First-principles data

* Heusler MnRu2Si (Fm-3m): DFT (PBEsol) (remark: not the ground state) volume 12.5 Å³ per atom
* alpha-Ta2C (P-3m1), -2% biaxial strain in the (0001) plane: MS2 volume 13.3 Å³ per atom [measured: unstrained Ta2C (P-3m1): volume = 13.77 Å³/atom (293 K, diffraction)]
* Li2TiWF12 (R-3m), -1.5% biaxial strain in the (0001) plane: PET-MAD-S 1.6+D3(BJ) (machine-learned potential) volume 15.0 Å³ per atom
* trigonal Ca2SbNbTe6 (P-3m1): DFT (PBEsol) volume 33.7 Å³ per atom